First-principles data

formula	space group	system	functional	remark	result	experimental value
CsZn₂As₂	#139	-	r2SCAN meta-GGA	-	volume per atom 25.7 Å3/atom	-
M'-ErTaO₄	-	-	r2SCAN meta-GGA	4f moments left out	magnetization M 0.00 μB/atom	-
Hg₃S₂O₇	#15	-	HSE06 hybrid DFT	-	calculated minimum direct band gap 3.00 eV; calculated band gap with SOC 3.04 eV	-
LaBS₃	#33	-	r2SCAN meta-GGA	-	magnetization M 0.00 μB/atom	-
NbAsO₅	#2	compare: structure	RPBE against the same structure relaxed again	-	RPBE energy above the lower-energy polymorph in the attempt's report 180 meV per atom	-
hexagonal CuFeO₂	-	-	r²SCAN+U	-	volume per atom 11.5 Å3/atom	volume = 11.42 Å³/atom (diffraction)
Na₆Cu₃Ti₂SnO₁₂	#12	-	r²SCANh	the magnetic order is undecided	magnetization M 0.00 μB/atom	-
B2 W₀.₅Mo₀.₅	-	-	r2SCAN meta-GGA	-	second-highest principal plasma energy divided by the highest 1; solar absorptance of a flat surface 36 %; daylight transmittance at a film thickness of 10 nm 18 %; −Re(ε)/Im(ε) at a wavelength of 633 nm 0.00; reflectivity at 633 nm 55 %; reflectance difference between polarizations at 633 nm 0 points	-